Computed values

## AlInSb2 (P-4m2)
DFT (LDA) results
lowest optical phonon frequency at Γ (imaginary shown as negative): 48.05 cm⁻¹

## Co2PtPd (Cmmm), no spin
DFT-PBE results
unit-cell parameter a: 5.351 angstrom
lattice parameter b: 7.236 angstrom
c-axis length: 2.678 angstrom
theoretical density: 13.43 g cm⁻³
mean NN distance: 2.618 angstrom

## ordered Cd0.75Zn0.25Se (Pm), under uniaxial strain of +1.6% in the [100] direction
DFT (LDA) results
electron band mass: 0.05 m0

## BaMgSe2O7 (Ama2)
DFT-PBEsol results
remark: doubtful: it includes the strain energy of another functional's geometry
ΔEf: -1.59 eV per atom

## MnFeNi6 (Cmmm), +3% biaxial strain in (001), no Poisson relaxation
r2SCAN+rVV10 results
calculated VBM–CBM gap: 0.00 eV

## Pb3ZrPtS7 (I4mm)
DFT (r2SCAN) results
remark: doubtful: it includes the strain energy of another functional's geometry
ΔEf: -0.64 eV per atom

## MgSe (R3m)
PET-OMat-S (machine-learned potential) results
ΔEf: -1.25 eV per atom
measured: MgSe (rocksalt, Fm-3m): formation enthalpy = -272.3 kJ/mol (298 K)

## double perovskite Tb2MnNiO6
PBE+U results
unit-cell parameter a: 5.286 angstrom
lattice parameter b: 5.600 angstrom
c-axis length: 9.218 angstrom
conventional-cell β: 124.6 deg
measured: a = 5.27 Å (polycrystal, 295 K, powder X-ray Rietveld refinement in P21/n, on the paper's own axes)

## HfTiO4 (P-4m2)
DFT (r2SCAN) results
remark: doubtful
electron band mass: 1.18 m0

## KY2CuS4 (Cmcm)
DFT-PBE results
remark: doubtful: the differences between the cells may be largely numerical noise or rounding
hole effective mass (harmonic mean over directions): 0.638 m0

## Th2In (I4/mcm)
PET-OMat-S (machine-learned potential) results
mean atomic volume: 30.8 Å^3/atom

## ordered WS0.25Se1.75 (P3m1)
rev-vdW-DF2 results
mean atomic volume: 20.3 Å^3/atom